* (001)-oriented CaSn₂Bi₂ surface (space group Cmcm), 6.9 Å thick: PET-MAD-S 1.6 (machine-learned potential) surface energy 0.51 J/m2
* silver chloride (space group R3m): revPBE0 computed widest gap near the Fermi level 3.727 eV, computed gap between filled and empty levels 3.727 eV; vs experimental value: AgCl (Fm-3m): band gap 3.0 eV
* (112̄0)-oriented Co₃PtCu₃ surface (space group R3m), 3.8 Å thick: vdW-DF2 density of states within about 0.2 eV of the Fermi level 1.059 states/eV per atom, spin polarisation near the Fermi level -60.04 %, largest spin moment on one atom 1.883 μB
* SrCaMgP₂, (110)-oriented slab, slab thickness of about 8 Å, surface indexed in the ordered cell: LDA ionization energy 3.29 eV
* Y6CoBr10 (space group P-1): HSE net moment 0.06 μB/atom
* HfSnS₄ (space group Pmc2₁): HSE06+D3 computed band gap 1.17 eV
* Ti₆InGaO₂ (space group Amm2): GGA-PBEsol density of states within about 0.4 eV of the Fermi level 0.669 states/eV per atom, energy of mixing from Ti3GaO and Ti3InO in the Cmcm structure 9.797 meV/atom
* (100)-oriented Y₅SnSe₄ surface (space group I4/m), 9.2 Å thick: r²SCAN mean distance to the nearest neighbour 2.799 Å, distance between the film's outermost nuclei 8.431 Å, shortest distance between two atoms 2.717 Å